DFT results

[r2SCAN] CaV2O6 in C2/m: computed bandgap = 3.20 eV
[HSE06] Mg4GeTe5 in #166: computed bandgap = 1.10 eV
[HSE06] Na3HTe in #194: computed bandgap = 3.43 eV
[HSE06] Cs2CdGeO4 in Pca21: computed bandgap = 4.21 eV
[r2SCAN] Bi2Sc2ThLaSb2 in #166: computed bandgap = 0.00 eV
[r²SCAN0] ordered Ge0.5Si0.5O2 in #82: computed bandgap = 8.12 eV
[HSE06] boron sulfide in #9: computed bandgap = 3.04 eV [observed: B2S3 (phase not stated): band gap 3.7 eV]
[r²SCAN+rVV10] delafossite CuScO2 in R-3m: computed bandgap = 2.44 eV [observed: optical gap 3.88 eV (3-layer polytype, powder, UV-vis absorption spectra)]
[r²SCAN+rVV10] ordered Mg0.5Hg0.25Cd0.25Se in #121: computed bandgap = 1.49 eV
[HSE06] Cs4B6Sb11 in R3: computed bandgap = 1.13 eV
[HSE06] Sn2Ge3SiO12 in #35: computed bandgap = 3.53 eV
[r²SCANh] AgHg3Ti3NbO12 in R3: computed bandgap = 2.96 eV
[r²SCAN+U] GaVO3 in P-1: computed bandgap = 1.50 eV
[HSE06] yttrium oxyiodide in #129: computed bandgap = 4.43 eV
[HSE06] AlGeP in #156: computed bandgap = 1.29 eV
[HSE06] Ba2Te7O16 in #1: computed bandgap = 3.30 eV
[HSE06] B7O6N3 in Cm: computed bandgap = 5.33 eV
[HSE06] Zn2SnAs2I2 in P-4m2: computed bandgap = 1.70 eV
[HSE06] AlLaSrGeO6 in #216: computed bandgap = 5.33 eV
[r²SCAN+U] Ta6V3O11 in P-3m1: computed bandgap = 1.29 eV
[HSE06] TiScLaBaO6 in #146: computed bandgap = 4.58 eV
[rev-vdW-DF2] discandium carbide in #164: computed bandgap = 0.00 eV
[HSE06] Sr2Bi2O5 (strontium bismuth oxide) in #62: computed bandgap = 3.20 eV
[HSE06] Bi2DyO4Cl in #123 (remark: 4f levels left out): computed bandgap = 2.42 eV
[HSE06] Bi4(O2)F10 in P-1: computed bandgap = 4.51 eV
[HSE06] Li2CuTaTe4 (lithium copper tantalum telluride) in #111: computed bandgap = 2.06 eV
[TASK] ternary skutterudite Ge3Ir2S3 in R-3: computed bandgap = 1.53 eV
[r²SCAN+rVV10] TaTiSrKO6 in #99: computed bandgap = 2.06 eV
[HSE06] BaEuF4 (barium europium fluoride) in #166: computed bandgap = 2.59 eV
[HSE06] Cd2HgSeS2 in #44: computed bandgap = 1.19 eV
[HSE06] TiFeBiSrO6 in #7: computed bandgap = 3.54 eV
[r2SCAN] CaCu6O8 (calcium copper oxide) in #225: computed bandgap = 0.00 eV